Computed values

When CsTiTa$_{2}$S$_{6}$ (space group P6$_{3}$/mcm) is calculated with r²SCAN, the cell volume per atom is 26.7 A^3/atom.
When Fe$_{7}$Co (space group Im$\bar{3}$m) is calculated with r²SCAN, the cell volume per atom is 11.5 A^3/atom.
When Zr5Ge3Te (space group C2/c) is calculated with r²SCAN, the cell volume per atom is 20.3 A^3/atom.
We ran HSE on AgHfF7 (space group P21) and found that its cell volume per atom is 14.0 A^3/atom.
In experiments on MnPt (P4/mmm), the volume is 13.79 Å³/atom (diffraction). When CuAu-I-type platinum manganese is calculated with r²SCAN, the cell volume per atom is 14.7 A^3/atom.
We ran r²SCAN+rVV10 on CaYGaGeO$_{6}$ (space group P2$_{1}$) and found that its cell volume per atom is 10.6 A^3/atom.
When Ta$_{3}$AlSi$_{5}$ (space group C2) is calculated with GGA-PBEsol, the cell volume per atom is 14.6 A^3/atom.
We ran r²SCAN+U on Li2Ni7O8 (space group P-3m1) and found that its cell volume per atom is 8.9 A^3/atom.
We ran r²SCAN+rVV10 on CuGaGe$_{2}$P$_{4}$ (space group Pc) and found that its cell volume per atom is 19.2 A^3/atom.
When Na$_{2}$Ta$_{6}$C$_{7}$ (space group P$\bar{3}$m1) is calculated with r²SCAN, the cell volume per atom is 12.9 A^3/atom.
When PtGaSe$_{3}$ (space group P$\bar{3}$m1) is calculated with rev-vdW-DF2, the cell volume per atom is 23.4 A^3/atom.
We ran r²SCAN+rVV10 on Al3SbTe3 (space group P-3m1) and found that its cell volume per atom is 32.8 A^3/atom.
We ran r²SCAN+rVV10 on Mg$_{12}$As$_{3}$N$_{5}$ (space group Ia$\bar{3}$d) and found that its cell volume per atom is 16.1 A^3/atom.
When Pd$_{4}$Ag$_{3}$Hg (space group Cmcm) is calculated with r²SCAN, the cell volume per atom is 16.4 A^3/atom.
Experimentally, SrPbO3 (Pnma) has a volume of 14.54 Å³/atom (diffraction). We ran r²SCAN on strontium plumbate (space group R$\bar{3}$c) and found that its cell volume per atom is 14.8 A^3/atom.
We ran r²SCAN on Zr$_{5}$Si$_{4}$ (space group P6$_{3}$/mcm) and found that its cell volume per atom is 18.4 A^3/atom.